Sn2S3Se in No. 46, (001)-plane biaxial strain: -1% | GLLB-SC | calculated min. direct gap: 1.683 eV
InGa3Sb3As in No. 25, [100] axis strained by +1.5%, remaining dimensions unchanged | DFT-HSE06 | calculated min. direct gap: 0.217 eV
SrCaMgAsBi in No. 36, fixed SrCaMgAsSb cell | DFT-HSE06 | calculated min. direct gap: 1.427 eV
rhombohedral BaTiO3 in No. 160 | DFT-r2SCAN | calculated min. direct gap: 3.256 eV [lab value: BaTiO3 (tetragonal, P4mm): smallest direct gap = 3.05 eV (single crystal, 298 K, from k^2 extrapolation, optical absorption edge)]
Bi3ScSe3Te3 in R3m | optPBE-vdW | calculated min. direct gap: 0.802 eV
B2NP in No. 115, (110)-plane biaxial strain: +1.2% | vdW-DF2 | calculated min. direct gap: 1.898 eV
Cd2ZnSTe2 in No. 44 | DFT-HSE06 | calculated min. direct gap: 1.439 eV
InAlBAs3 in Cm | DFT-r2SCAN | calculated min. direct gap: 0.810 eV
Ag2InGaSe4 in No. 121 | DFT-HSE06 | calculated min. direct gap: 0.824 eV | directional harmonic mean hole mass ⟨1/m_h*⟩⁻¹: 0.239 m_e [lab value: AgGa0.5In0.5Se2 (alloy, I-42d): band gap = 1.4 eV (optical transmission edge)]
KAgBr2 in No. 129 | PBEsol+D3(BJ) | calculated min. direct gap: 2.216 eV
Ga2AlP2Sb in No. 119 | TM | calculated min. direct gap: 0.669 eV
BaMgGeSe4 in No. 125 | r2SCAN+SOC | calculated min. direct gap: 2.054 eV
CsLaSTe in No. 160 | DFT-HSE06 | calculated min. direct gap: 2.837 eV
Ga4BAs5 in I-4m2, on the lattice of Ga4BP5 | HSEsol | calculated min. direct gap: 0.949 eV
Rb2Li2TeSe in No. 74, under uniaxial strain of -1% in the [001] direction | DFT-HSE06 | calculated min. direct gap: 3.143 eV | ΔE vs. the undeformed cell: 0.211 meV atom⁻¹ | uniaxial stress (+ tensile, − compressive): -0.231 GPa
BaPb2Te3 in No. 164, fixed BaSn2Te3 cell | DD-RSH-CAM | calculated min. direct gap: 1.660 eV